Simulation summary

[MACE-MPA-0 (machine-learned potential)] W3Ag in P2/m, under biaxial strain of -0.5% in the (001) plane: volume per atom = 16.1 Å3/atom
[PBEsol] ordered Mg0.5Zn0.5O in R3m, under biaxial strain of -1.2% in the (0001) plane: volume per atom = 11.7 Å3/atom
[PBEsol] AgCuCoGe in F-43m, under 10 GPa pressure: volume per atom = 12.4 Å3/atom
[PET-OMAD-S (machine-learned potential)] ordered Si0.5Ge0.5 in P3m1, under biaxial strain of -0.8% in the (0001) plane: volume per atom = 21.0 Å3/atom
[r2SCAN] BaSrNiWO6 in F-43m, -1.6% axial strain in the [001] direction: volume per atom = 12.7 Å3/atom
[rigid-ion Morse (force field)] ordered Zr0.5Ti0.5O2 in P-4m2: volume per atom = 11.3 Å3/atom
[PBE] SnC in P63mc: volume per atom = 16.4 Å3/atom
[PBEsol] huanzalaite (magnesium tungstate), under biaxial strain of -0.8% in the (100) plane: volume per atom = 10.9 Å3/atom; vs experiment: unstrained MgWO4 (P2/c): volume = 11.00 Å³/atom (diffraction)
[PBEsol] Ga8NAs4Sb3 in P3m1: volume per atom = 23.4 Å3/atom
[PBEsol] WN2 (tungsten dinitride) in Fd-3m: volume per atom = 25.6 Å3/atom; vs experiment: WN2 (R-3m): volume = 13.18 Å³/atom (diffraction)
[optB88-vdW] Li2PdGa in F-43m: volume per atom = 14.4 Å3/atom
[LAK] CaH12O6Br2 in P321: volume per atom = 10.6 Å3/atom; vs experiment: volume = 11.04 Å³/atom (diffraction)
[rev-vdW-DF2] CdSn3O4 in P4mm: volume per atom = 18.0 Å3/atom
[PET-OMat-S (machine-learned potential)] ZrV3O8 in C2/m: volume per atom = 11.0 Å3/atom
[SevenNet-l3i5 (machine-learned potential)] cubic strontium zirconate in Pm-3m: volume per atom = 14.8 Å3/atom; vs experiment: SrZrO3 (Pnma): volume = 13.79 Å³/atom (diffraction)
[vdW-DF-C09] AgHV2O6 in R3: volume per atom = 10.5 Å3/atom